First-principles data

## C12H10BiBr3N2 (space group P-1)
r2SCAN+rVV10 results
elastic constant (C44): 3.9 GPa
elastic constant (C55): 3.4 GPa
elastic constant (C66): 40.3 GPa
elastic constant (C14): 2.6 GPa
elastic constant (C15): 0.7 GPa
elastic constant (C16): 44.4 GPa

## monoclinic Ac2CeRb3O6 (space group C2/m)
HSE results
calculated band gap: 2.36 eV

## MnPtAu2 (space group P4/mmm)
r²SCAN results
width of hyperbolic range: 0.00 eV
mean interband ε2 from 800 to 2500 nm: 43

## cubic NaBrO3 (space group P2_13)
r²SCAN results
calculated least direct gap: 5.19 eV

## K2MgSi4O10 (space group P-1)
r²SCAN results
mean Bader basin volume (K): 20.3 Å³
mean Bader basin volume (Mg): 5.1 Å³
mean Bader basin volume (Si): 2.8 Å³
mean Bader basin volume (O): 18.0 Å³

## monoclinic C10H8Dy2N4O14S (space group C2/c)
r2SCAN+rVV10 shifted to the HSE06 gap results
remark: 4f levels left out
onset of direct absorption at 1 per μm: 4.56 eV
calculated onset above band gap: 0.04 eV
onset of direct absorption at 10 per μm: 4.67 eV
direct absorption at 589 nm: 0.00 per μm
efficiency of an ideal solar cell 0.5 μm thick by direct absorption: 0.0 %

## orthorhombic C12H12N2O7 (space group P2_12_12)
r2SCAN+rVV10 results
volume: 9.1 Å³/atom
experimental value: volume 9.60 Å³/atom (296 K, diffraction)

## cubic Sn4Cu3U3 (space group I-43d)
r²SCAN results
electrons per atom (filled shells, Sn 5s): 1.3
band centre from the Fermi level (filled shells, Sn 5s): -7.36 eV
electrons per atom (filled shells, Sn 5p): 2.7
band centre from the Fermi level (filled shells, Sn 5p): -2.39 eV

## Y3AgGa (space group Cmcm)
r²SCAN results
net magnetic moment: 0.00 μB/atom

## monoclinic AlHgNaCl4 (space group P2_1/m)
r2SCAN with spin–orbit coupling results
valence spin splitting: 0.00 meV
valence spin splitting coefficient α: 0.00 eV Å
conduction spin splitting: 0.00 meV
conduction spin splitting coefficient α: 0.00 eV Å

## monoclinic Bi2La4AsN2 (space group C2/m)
r2SCAN+rVV10 results
quadrupole coupling size (As): 29.7 MHz
highest NQR line (As): 16.3 MHz
field gradient Vzz (N): -1.22 ×10²¹ V/m²
field gradient's asymmetry (N): 0.24
quadrupole coupling size (N): 0.605 MHz
highest NQR line (N): 0.491 MHz

## trigonal Nb4Ge2CN (space group P-3m1)
r²SCAN results
mean Bader basin volume (Nb): 13.0 Å³
mean Bader basin volume (Ge): 19.9 Å³
mean Bader basin volume (C): 11.7 Å³
mean Bader basin volume (N): 10.4 Å³